First-principles data

Compound & Space group & System & Method & Remark & Result & observed \\
\hline
Y2SnSe & R-3m & - & HSE06 & - & computed bandgap 0.00 eV & - \\
CdCN$_2$ (cadmium carbodiimide) & R-3m, no. 166 & - & HSEsol & - & net spin moment 0.00 μ_B/atom & - \\
Li$_5$Sr$_2$Al$_5$ & Pmmm, no. 47 & - & r2SCAN+rVV10 & - & modulus of elasticity in shear 31 GPa; modulus of elasticity 72 GPa & - \\
BaSn$_2$Bi & Cm, no. 8 & - & r2SCAN+rVV10, from the optical spectrum & - & plasma frequency of the Drude term 3.09 eV & - \\
Bi$_4$O$_7$ & P-1, no. 2 & - & a photodiode's simulation (drift-diffusion, with HSE06's gap and AMSET on r2SCAN's bands) & - & bandwidth-efficiency product (BEP) 0.00 GHz; quantum efficiency under 580 nm illumination 0.00 % & - \\
Pb2TeSe & R-3m & (10-14) surface & r²SCAN & - & surface energy per unit area 0.23 J/m^2 & - \\
Cu$_3$SiO$_5$ & C2/m, no. 12 & - & r2SCAN+U & - & net spin moment 0.00 μ_B/atom & - \\
MnGaAl & P4/nmm, no. 129 & - & r²SCAN & - & bulk modulus 108 GPa & - \\
SrSeO4 & P21/c & - & HSE06 & - & computed E$_g$ (direct) 6.03 eV & - \\
AgBiP2Se6 & R-3 & - & an optimally tuned hybrid (PBE-based, with a spin-orbit correction) & - & computed band gap indirectness (E$_{dir}$ − E$_g$) from the optimally tuned hybrid 0.00 eV & - \\
Bi2CdO4 & I41/amd & - & HSE06 & - & computed bandgap 4.22 eV & - \\
Ba$_2$ZnTeO$_6$ & Fm-3m, no. 225 & - & DD-r2SCANH with spin-orbit coupling & - & computed bandgap 3.64 eV & Ba2ZnTeO6 (12-layer polytype, R-3m): band gap 3.52 eV (powder, UV-visible absorption) \\
Ba$_2$ScAs$_2$ & Ibam, no. 72 & - & r²SCAN & - & V/N 32.7 Å³/atom & - \\
Fe$_2$Be & I4/mcm, no. 140 & (211) face & r²SCAN & - & surface energy per unit area 2.56 J/m^2 & - \\
RbGeIO$_6$ & P312, no. 149 & - & BSE on r2SCAN & - & O K-edge XLD 0.61 Mb; BSE core-exciton binding energy of the first O K-edge peak 2.6 eV & - \\
Zn3MnS4 & I-42m & - & r2SCAN+rVV10 & - & mass per unit volume 3.96 g/cm³; energy above the convex hull of competing phases 16 meV/atom; cohesive energy per atom 3.59 eV/atom & - \\
Sr$_2$Mn$_3$O$_8$ & C2/m, no. 12 & - & r²SCAN & - & bulk modulus 137 GPa & - \\
AgCuCdSnS4 & I-4 & - & r²SCAN & - & mass per unit volume 4.84 g/cm³; energy above the convex hull of competing phases 5 meV/atom; cohesive energy per atom 3.36 eV/atom & - \\
AsTeSe4 & C2/m & - & vdW-DF-cx & - & E$_{form}$ -0.02 eV/atom & - \\
ZrSnO$_4$ & Cmmm, no. 65 & - & HSE06 & - & a-axis lattice thermal conductivity at 300 K (BTE, HSE06) 24.84 W/(m K); lattice thermal conductivity along the b axis at 300 K from the Boltzmann transport equation with HSE06 26.22 W/(m K); κ$_L$,c (300 K, BTE, HSE06) 40.30 W/(m K); phonon mean-free-path at a normalised accumulated thermal conductivity of 0.5 at 300 K (Peierls–Boltzmann equation, HSE06) 63.8 nm; isotropic average of κ$_l$ at 300 K in the absence of isotopic disorder (HSE06 Boltzmann transport calculation) 31.34 W/(m K); fractional four-phonon scattering rate Γ$_4$/Γ$_{tot}$ of heat-carrying phonons at 300 K from the HSE06 Boltzmann transport equation (BTE) 3.4 % & - \\
Cu$_2$CdSnSeS$_3$ & Cm, no. 8 & - & r²SCAN & - & BTE-calculated LTC along the a axis at 300 K using r2SCAN 5.66 W/(m K); κ$_{lat}$,b (300 K, BTE, r2SCAN) 5.65 W/(m K); κ$_L$ along c at 300 K (r2SCAN-BTE) 4.97 W/(m K); thermal-conductivity-weighted median phonon mean free path at 300 K from r2SCAN BTE calculations 183.6 nm; isotope-pure κ$_{ph}$ at T = 300 K, averaged over directions (BTE, r2SCAN) 5.41 W/(m K); proportion of heat-carrying phonon scattering due to four-phonon interactions in an r2SCAN BTE calculation at 300 K 19.0 % & - \\
Y$_4$PtZn & F-43m, no. 216 & - & r²SCAN & - & v$_F$ (rms) 1.62 10⁵ m/s; Drude plasma frequency for E ∥ a 1.51 eV; plasma energy along the b direction 1.51 eV; c-axis plasma energy ħω_p 1.51 eV & - \\
Cu(NH$_3$)Cl & I2$_1$3, no. 199 & (321) face & r2SCAN+rVV10 & - & surface energy per unit area 0.23 J/m^2 & - \\
Sc$_2$CuS & Cmcm, no. 63 & - & r²SCAN & - & E$_{form}$ -1.20 eV/atom & - \\
lead-tin yellow type I (Pb$_2$SnO$_4$) & P4$_2$/mbc, no. 135 & (110) face & r²SCAN & - & valence band maximum below the vacuum level 4.96 eV & - \\
Ti$_2$S & Pnnm, no. 58 & - & r2SCAN, for the best-conducting or the mean polarisation & above a zero of ε1 at 1.25 eV that is too damped to count & E$_{pl}$ of the lowest plasmon mode (best-conducting or average polarization) 20.93 eV & - \\
CsZnP & P6$_3$/mmc, no. 194 & - & r2SCAN+rVV10 & - & mass per unit volume 4.57 g/cm³; energy above the convex hull of competing phases -78 meV/atom; cohesive energy per atom 2.55 eV/atom & - \\
Cu$_2$PSe$_4$ & I-42m, no. 121 & - & r²SCAN & - & transport spin polarization (negative if minority spins dominate) 0.00 %; minimum directional plasma frequency 2.18 eV; free-carrier plasma frequency along the direction where it is highest 2.39 eV; ρλ 21.2 10⁻¹⁶ Ω m²; product of bulk resistivity and mean free path along the most favourable axis 20.2 10⁻¹⁶ Ω m²; resistivity scaling figure of merit ρ$_0$ × λ (worst axis) 23.6 10⁻¹⁶ Ω m² & - \\
Co3V2O8 & Cmce & - & r2SCAN+U & - & modulus of elasticity in shear 60 GPa; modulus of elasticity 156 GPa & - \\
CaRu2Ge2 & I4/mmm & - & r²SCAN & - & λ × mean-squared phonon energy from r2SCAN (SOC correction included, if any) 78 meV²; logarithmic average phonon frequency ω$_{log}$ in r2SCAN, including any spin-orbit correction 15.8 meV; thermodynamic critical field μ₀H_c(T = 0 K) 0 mT & - \\
CaNiGa$_2$ & Cmcm, no. 63 & (130) face, non-spin-polarized & r²SCAN & - & surface energy per unit area 1.05 J/m^2 & - \\
CaCo$_2$Si$_2$ & I4/mmm, no. 139 & - & phonons alone in r2SCAN, at 300 K & - & r2SCAN electron mean free path at 300 K, including any spin-orbit correction 14.7 nm; resistivity due to phonon scattering at 300 K, calculated with the r2SCAN functional and any correction for spin-orbit interaction 11.52 μΩ cm & - \\